First-principles data

ZrSeTe (space group P3m1), biaxially strained by -1.2% in the (0001) plane by rev-vdW-DF2 -> volume 27 Å³ per atom
α-Mg2C3, biaxially strained by +2% in the (001) plane by LMBJ (remark: doubtful) -> hole mass (harmonic mean over directions) 1.374 m_e
Cd4ZnS5 (space group I-4m2) by PET-MAD-S 1.6+D3(BJ) (machine-learned potential) -> volume 24 Å³ per atom
AgAu5Sn4Sb4 (space group P-1), at 2 GPa by r2SCAN meta-GGA -> calculated band gap 0.0 eV
AsS2 (space group C2/m), +1% uniaxial strain along [010] by optPBE-vdW -> volume 25 Å³ per atom
La2SnBr2 (space group P-3m1) by rev-vdW-DF2 (remark: without LO-TO splitting) -> highest zone-center phonon 151 cm⁻¹
Sr3TiFe2O9 (space group P4/mmm), ε_[110] = +1.6%, uniaxial by r2SCAN meta-GGA -> magnetic moment 0.5 μB per atom
HfCr2C2 (space group R-3m), cell parameters taken from HfW2C2 by r2SCAN meta-GGA -> calculated band gap 0.0 eV
CsCaSbCl6 (space group P312) by TASK -> electron effective mass 2.19 electron masses
SrNiO3 (space group P6_3mc) by r2SCAN meta-GGA -> calculated band gap 1.7 eV
In5AlN3As3 (space group P3m1) by HSE06 hybrid DFT -> calculated band gap 0.0 eV
La3Zn2In4 (space group C2/m) by GGA-PBEsol -> formation energy -0.5 eV per atom
GdCo2Ge2 (space group I4/mmm) by WC -> magnetic moment 0.0 μB per atom
CeSi (space group Pnma), ε_[010] = +0.8%, uniaxial by SevenNet-l3i5 (machine-learned potential) -> volume 23 Å³ per atom; vs experiment: unstrained CeSi (Pnma): volume 24.42 Å³/atom (diffraction)
La2TiN2Te2 (space group I4/mmm) by PET-OMAD-S (machine-learned potential) -> formation energy -1.5 eV per atom
Hg2Al2SeTe3 (space group C2) by PBEsol+D3 -> density of states within about 0.2 eV of the Fermi level 0.439 states/eV per atom